[MVS] Ga4AlN5 in Imm2, B substituting for Ga (site 2 of 2), 25% B: calculated largest gap near EF = 3.434 eV, calculated HOMO-LUMO gap = 3.434 eV [measured: Al0.2Ga0.8N (alloy, P63mc): band gap = 3.81 eV (film, photoluminescence peak)]
[HISS] monoclinic AlWO₄(0 1 0) surface in P2₁/c, No. 14, 4.5 Å film (remark: doubtful: it includes the strain energy of another functional's geometry): surface energy = 1.0 J/m^2
[r2SCAN+D3(BJ)-ATM] monoclinic InCuSrS₃ in P2₁/m, No. 11: formation energy from the elements = -1.3 eV atom⁻¹
[EV93] orthorhombic SnPb₄S₃Se₂ in Imm2, No. 44 (remark: doubtful): harmonic mean of the directional hole effective masses = 0.139 m₀
[r2SCAN] tetragonal MnTl₂Cl₂Br₄(1 0 1) surface in I4/mmm, No. 139, 11.4 Å film: largest local magnetic moment (spin contribution) = 3.091 μB
[HSE06] SrHOBr in C2/m: calculated band gap = 5.7 eV
[PBEsol] tetragonal AlMo(1 0 0) surface in P4/nmm, No. 129, 4.8 Å film: mean density of states in a window of roughly ±0.2 eV centred on EF = 0.848 states/eV per atom
[r2SCAN] tetragonal Ga₄CoSc₅(1 1 0) surface in P4/mmm, No. 123, 9.1 Å film: calculated band gap = 0.0 eV
[r2SCAN-L] triclinic Ta₂Cr₂C₃ in P1̄, No. 2: mean density of states in a window of roughly ±0.4 eV centred on EF = 0.518 states/eV per atom
[PBEsol+SOC] hexagonal Rh₆LaGe₄ in P6̄m2, No. 187: mean density of states in a window of roughly ±0.4 eV centred on EF = 0.412 states/eV per atom
[PBEsol] hexagonal SnCdS₂(112̄0) surface in P6₃mc, No. 186, 4.0 Å film: electron affinity (EA) = 3.3 eV
[PBEsol] tetragonal Ga₄Rh₅Ti(1 0 1) surface in P4/mmm, No. 123, 11.5 Å film: surface energy = 2.3 J/m^2
[PBEsol] rhombohedral TiWHf₂C₄ in R3m, No. 160: calculated band gap = 0.0 eV
[optB88-vdW] hexagonal Cu₃Pd₂Ba in P6/mmm, No. 191: mean density of states in a window of roughly ±0.4 eV centred on EF = 0.312 states/eV per atom
[HSE06] monoclinic WPO₅ in C2/c, No. 15, F_O (site 2 of 3), 1 in 20 (remark: doubtful: the cells may differ in a second way, such as a distortion that only some of them made, so their differences needn't come from the stated change): mean density of states in a window of roughly ±0.4 eV centred on EF = 0.222 states/eV per atom
[vdW-DF] tetragonal TiMg₂O₄ in P4₁22, No. 91, vanadium replacing magnesium (6-fold site), 1 in 8 (remark: doubtful: it includes the strain energy of another functional's geometry): ΔE_sub = 1.6 eV
[r2SCAN+rVV10] cubic La₂CaO₄ in Fd3̄m, No. 227, Cl_O, 1 in 16: total spin moment ms of the cell = 1 μB, largest local magnetic moment (spin contribution) = 0.094 μB
[HSE06] Pd3In in P63/mmc, (0001) surface, 9.1 Å film (remark: doubtful: it includes the strain energy of another functional's geometry): surface energy = 1.2 J/m^2
[HSE06] monoclinic Al₂GaP₂Sb(0 1 0) surface in Cm, No. 8, 8.0 Å film: ionisation energy = 5.8 eV
[HSE06] B1 MgSe, Ta_Mg, 1 in 27: lattice parameter a = 5.455 angstrom, average nearest-neighbor distance at the 6-coordinate dopant site = 2.713 angstrom, change in average atomic volume = -0.098 %
[r2SCAN+rVV10] tetragonal CuTiHf(1 1 0) surface in P4/nmm, No. 129, 8.6 Å film: mean density of states in a window of roughly ±0.2 eV centred on EF = 1.135 states/eV per atom
[r2SCAN] CuGaOS in P21/c: me* = 0.17 m₀
[PBEsol] orthorhombic PdRb₂P₂(1 0 0) surface in Cmcm, No. 63, 13.0 Å film: ionisation energy = 2.2 eV
[r2SCAN] hexagonal InCu₄Mn(101̄0) surface in P6₃mc, No. 186, 12.7 Å film (remark: doubtful: the result may have an error that comes from the set-up or the analysis): largest local magnetic moment (spin contribution) = 4.357 μB